Compound & Space group & Case & observed & Functional & Remark & Result \\
\hline
orthorhombic aluminium tantalate & No. 30 & T/K = 600 & - & DFT-r2SCAN & - & κ$_L$ along a in a single 100 nm grain 3.6 W m-1 K-1; b-axis lattice thermal conductivity of a single 100 nm grain 3.3 W m-1 K-1; lattice contribution to the thermal conductivity along c within one grain of size 100 nm 2.7 W m-1 K-1 \\
tetragonal Sr$_5$Sn$_3$ & No. 140 & - & - & DFT-r2SCAN & - & pressure coefficient dω/dp of the highest optical phonon 5.6 cm-1/GPa; Gruneisen parameter of the highest phonon mode 1.00; smallest Gruneisen parameter of phonon modes at 50 cm-1 and above -0.1; bulk modulus (K) 28 GPa \\
Bi4SeS5 & C2/m & - & - & r2SCAN+SOC & The undoped crystal's own electrons and holes change the coefficient by 10 μV/K or more up to 10¹⁸ per cm³ at 300 K, up to 10²⁰ at 600 K and up to 10²⁰ at 900 K, and the second set's often at heavier doping and lower temperature too. Those values, of which some even have their sign reversed, hang on the gap, and on giving electrons and holes the same relaxation time. r2SCAN usually makes a gap too narrow. HSE06 gives these bands a gap of 0.44 eV & 300 K thermoelectric power (TEP) without doping -348 μV/K; 600 K thermoelectric power (TEP) without doping -207 μV/K; 900 K thermoelectric power (TEP) without doping -162 μV/K \\
Cu4TiS4 & I-42m & holes & - & HSE06+SOC & - & S at carrier concentration 1e+18 cm⁻³ and T = 900 K 811 μV/K; S at carrier concentration 1e+19 cm⁻³ and T = 900 K 613 μV/K; S at carrier concentration 1e+20 cm⁻³ and T = 900 K 415 μV/K; S at carrier concentration 1e+21 cm⁻³ and T = 900 K 223 μV/K \\
triclinic CdC$_2$O$_2$N$_2$H$_6$I$_2$ & No. 2 & p-type conduction & - & HSE06+SOC & - & maximum S²σ/τ at 300 K 20 ×10¹⁰ W/(m K² s); maximum S²σ/τ at 600 K 28 ×10¹⁰ W/(m K² s); maximum S²σ/τ at 900 K 32 ×10¹⁰ W/(m K² s) \\
rhombohedral Ti$_2$AlC & No. 166 & - & - & DFT-r2SCAN & without LO-TO splitting & highest-frequency Γ mode without LO–TO splitting 651 1/cm \\
rhombohedral As$_2$Te$_2$Se & No. 166 & p-type conduction & - & r2SCAN+SOC & The undoped crystal's own electrons and holes change the coefficient by 10 μV/K or more up to 10¹⁸ per cm³ at 600 K and up to 10¹⁹ at 900 K, and the second set's often at heavier doping and lower temperature too. Those values, of which some even have their sign reversed, hang on the gap, and on giving electrons and holes the same relaxation time. r2SCAN usually makes a gap too narrow. HSE06 gives these bands a gap of 0.62 eV & S at carrier concentration 1e+18 cm⁻³ and T = 300 K 522 μV/K; S at carrier concentration 1e+19 cm⁻³ and T = 300 K 328 μV/K; S at carrier concentration 1e+20 cm⁻³ and T = 300 K 157 μV/K; S at carrier concentration 1e+21 cm⁻³ and T = 300 K 58 μV/K \\
CuDy2B8O16 & P21/c & - & - & DFT-r2SCAN & - & one-dimensional r.m.s. amplitude of vibration of dysprosium atoms at 298 K 0.067 Å; one-dimensional r.m.s. amplitude of vibration of copper atoms at 298 K 0.075 Å; one-dimensional r.m.s. amplitude of vibration of boron atoms at 298 K 0.071 Å; one-dimensional r.m.s. amplitude of vibration of oxygen atoms at 298 K 0.086 Å \\
tetragonal Hf$_3$Se$_2$ & No. 139 & - & - & r2SCAN+rVV10 & - & volume per atom 21 Å3/atom \\
tetragonal lutetium oxide iodide & No. 129 & - & - & r2SCAN and r2SCAN+rVV10 & - & ion-clamped dielectric constant 4.61; lattice contribution to the permittivity ε$_{latt}$ 8.55; refractive index n 2.15; double refraction 0.196; sub-bandgap reflectance 0.133; clamped-ion polarisability 8.82 Å³ per formula unit \\
Be2Sn2AsP3 & C2 & - & - & DFT-r2SCAN & signs depend on the cell's orientation & Pockels coefficient r$_{63}$ -0.33 pm/V; Pockels coefficient r$_{22}$ 0.07 pm/V \\
Cu2AlBSe4 & I-4 & - & - & DFT-r2SCAN & - & vibrational free energy at 50 K 41 meV per atom; vibrational free energy at 100 K 37 meV per atom; vibrational free energy at 200 K 20 meV per atom; vibrational free energy at 298 K -6 meV per atom; vibrational free energy at 600 K -129 meV per atom; vibrational free energy at 1000 K -350 meV per atom \\
AlVF5 & Immm & - & - & r2SCAN+U and HSE06 & - & highest polar longitudinal optical phonon frequency 813 1/cm \\
cubic Na$_4$Ga$_3$Ge$_3$O$_{12}$I & No. 218 & - & - & DFT-r2SCAN & signs depend on the cell's orientation & e$_{14}$ 0.23 C m⁻² \\
BeCdSn2P4 & I-4 & at 300 K & - & DFT-r2SCAN & - & third-order force as a percentage of the second-order force for classical thermal displacements 17; four-phonon share of heat-carrying phonon scattering in per cent 8; off-diagonal contribution to lattice thermal conductivity in percent 0.00 \\
hexagonal CaZnSi & No. 194 & - & - & DFT-r2SCAN & - & plasma frequency along the a axis 1.6 eV; ω$_p$ (E ∥ c) 1.2 eV \\
rhombohedral TlLuSe$_2$ & No. 166 & - & - & r2SCAN+rVV10 & - & enthalpy of formation -1.5 eV per atom \\
hexagonal ordered K$_2$NaSb$_{0.5}$As$_{0.5}$ & No. 187 & - & - & r2SCAN+rVV10 & - & one-dimensional r.m.s. amplitude of vibration of potassium atoms at 298 K 0.171 Å; one-dimensional r.m.s. amplitude of vibration of sodium atoms at 298 K 0.172 Å; one-dimensional r.m.s. amplitude of vibration of antimony atoms at 298 K 0.125 Å; one-dimensional r.m.s. amplitude of vibration of arsenic atoms at 298 K 0.132 Å \\
TlTbS2 & R-3m & holes & - & DFT-HSE06 & - & S at carrier concentration 1e+18 cm⁻³ and T = 300 K 363 μV/K; S at carrier concentration 1e+19 cm⁻³ and T = 300 K 177 μV/K; S at carrier concentration 1e+20 cm⁻³ and T = 300 K 53 μV/K \\
SrSb2F12 & P-1 & - & - & r2SCAN+rVV10 & - & vibrational free energy at 50 K 56 meV per atom; vibrational free energy at 100 K 53 meV per atom; vibrational free energy at 200 K 40 meV per atom; vibrational free energy at 298 K 18 meV per atom; vibrational free energy at 600 K -87 meV per atom; vibrational free energy at 1000 K -282 meV per atom \\
monoclinic Na$_2$ZnO$_2$ & No. 14 & - & - & DFT-r2SCAN & - & ion-clamped dielectric constant 3.27; lattice contribution to the permittivity ε$_{latt}$ 5.59; refractive index n 1.81; double refraction 0.037; sub-bandgap reflectance 0.083; clamped-ion polarisability 6.66 Å³ per formula unit \\
triclinic copper(II) niobate & No. 2 & - & - & DFT-r2SCAN & - & centroid of the Cu-projected phonon DOS 195 1/cm; centroid of the Nb-projected phonon DOS 260 1/cm; centroid of the O-projected phonon DOS 447 1/cm \\
monoclinic lithium erbium tetraphosphate & No. 15 & T/K = 300 & - & DFT-r2SCAN & - & 50% thermal conductivity accumulation frequency at 100 nm grain size 62 1/cm; 90% thermal conductivity accumulation frequency at 100 nm grain size 356 1/cm \\
SrAl2Sb2 & R-3m & - & - & r2SCAN+SOC & The undoped crystal's own electrons and holes change the coefficient by 10 μV/K or more up to 10¹⁸ per cm³ at 300 K, up to 10¹⁹ at 600 K and up to 10¹⁹ at 900 K, and the second set's often at heavier doping and lower temperature too. Those values, of which some even have their sign reversed, hang on the gap, and on giving electrons and holes the same relaxation time. r2SCAN usually makes a gap too narrow. HSE06 gives these bands a gap of 0.29 eV & undoped Seebeck coefficient α at 300 K (scattering rate ∝ DOS) 191 μV/K; undoped Seebeck coefficient α at 600 K (scattering rate ∝ DOS) 119 μV/K; undoped Seebeck coefficient α at 900 K (scattering rate ∝ DOS) 92 μV/K \\
monoclinic Mg$_2$Rh$_3$O$_8$ & No. 12 & T/K = 600 & - & DFT-r2SCAN & - & κ$_L$ along a in a single 100 nm grain 2.2 W m-1 K-1; b-axis lattice thermal conductivity of a single 100 nm grain 4.6 W m-1 K-1; lattice contribution to the thermal conductivity along c within one grain of size 100 nm 5.0 W m-1 K-1 \\
rhombohedral strontium cyanate & No. 161 & - & - & DFT-r2SCAN & - & centroid of the Sr-projected phonon DOS 126 1/cm; centroid of the C-projected phonon DOS 986 1/cm; centroid of the O-projected phonon DOS 496 1/cm; centroid of the N-projected phonon DOS 717 1/cm \\
monoclinic Ca$_2$MnTaO$_6$ & No. 11 & - & - & r2SCAN+U & - & √⟨u_a²⟩ of Ca at 298 K 0.082 Å; b-axis RMS displacement of Ca at 298 K 0.086 Å; √⟨u_c²⟩ of Ca at 298 K 0.080 Å; √⟨u_a²⟩ of Mn at 298 K 0.065 Å; b-axis RMS displacement of Mn at 298 K 0.060 Å; √⟨u_c²⟩ of Mn at 298 K 0.069 Å \\
RuB2-type osmium diboride & - & - & bulk modulus 365 GPa (X-ray diffraction under pressure) & DFT-r2SCAN & - & pressure coefficient dω/dp of the highest optical phonon 3.7 cm-1/GPa; Gruneisen parameter of the highest phonon mode 1.39; smallest Gruneisen parameter of phonon modes at 50 cm-1 and above 1.05; bulk modulus (K) 320 GPa \\
orthorhombic BaCuScSe$_3$ & No. 63 & - & - & DFT-r2SCAN & - & one-dimensional r.m.s. amplitude of vibration of barium atoms at 0 K 0.041 Å; one-dimensional r.m.s. amplitude of vibration of copper atoms at 0 K 0.052 Å; one-dimensional r.m.s. amplitude of vibration of scandium atoms at 0 K 0.049 Å; one-dimensional r.m.s. amplitude of vibration of selenium atoms at 0 K 0.042 Å \\
tetragonal Zn$_2$VO$_4$ & No. 91 & - & - & r2SCAN+U & - & enthalpy of formation -2.0 eV per atom \\
cubic AgCo$_5$S$_8$ & No. 216 & - & - & DFT-r2SCAN & - & average on-site harmonic force constant for silver 115 N/m; average on-site harmonic force constant for cobalt 201 N/m; average on-site harmonic force constant for sulfur 176 N/m \\
Ag2SiF8 & C2/m & - & - & DFT-HSE06 & - & ion-clamped dielectric constant 2.71; refractive index n 1.65; double refraction 0.277; sub-bandgap reflectance 0.060; clamped-ion polarisability 12.1 Å³ per formula unit \\